Simulation summary

PET-OMat-S (machine-learned potential) gives RuCo3Ni2 (P3m1) a mean atomic volume of 11 Å^3/atom. PBE predicts that ordered InAs0.25P0.75 (Amm2) has a mean atomic volume of 27 Å^3/atom. PBE predicts that Ga2Al2NAs2P (Cm) has a mean atomic volume of 19 Å^3/atom. Stillinger-Weber (force field) predicts that Cd2ZnS2Se (Imm2) has a mean atomic volume of 24 Å^3/atom. PBE predicts that FeNi2ZnAl2 (Pm) has a mean atomic volume of 12 Å^3/atom. r2SCAN gives CuAuAgSn (F-43m) a mean atomic volume of 18 Å^3/atom. MACE-MPA-0 (machine-learned potential) predicts that YHO2 (Pmn2_1) has a mean atomic volume of 12 Å^3/atom. PET-OMAD-S (machine-learned potential) predicts that Ca2As5P (Cm) has a mean atomic volume of 22 Å^3/atom. PET-MAD-S 1.6+D3(BJ) (machine-learned potential) predicts that WSSe (Cm) has a mean atomic volume of 19 Å^3/atom. PET-OMat-S (machine-learned potential) gives ordered Hf1.5Zr1.5N4 (R-3m) a mean atomic volume of 13 Å^3/atom. SevenNet-0 (machine-learned potential) predicts that Li4Ag4SO3 (Imm2) has a mean atomic volume of 16 Å^3/atom. r2SCAN gives Ba2TiPbO6 (P4mm) a mean atomic volume of 14 Å^3/atom. PBEsol gives Ta3VO8 (C222) (remark: doubtful) a mean atomic volume of 11 Å^3/atom. SevenNet-0 (machine-learned potential) predicts that AlBN2 (Cm) has a mean atomic volume of 9 Å^3/atom. LDA gives NiZnAs2Te2 (Pmn21) a mean atomic volume of 24 Å^3/atom. PET-OMAD-S+D3(BJ) (machine-learned potential) gives 1T-tin diselenide (remark: doubtful: it relaxed to a cell whose proportions differ from the given one's by over 8%) a mean atomic volume of 23 Å^3/atom. As measured, SnSe2 (P-3m1) has a volume of 25.64 Å³/atom (diffraction).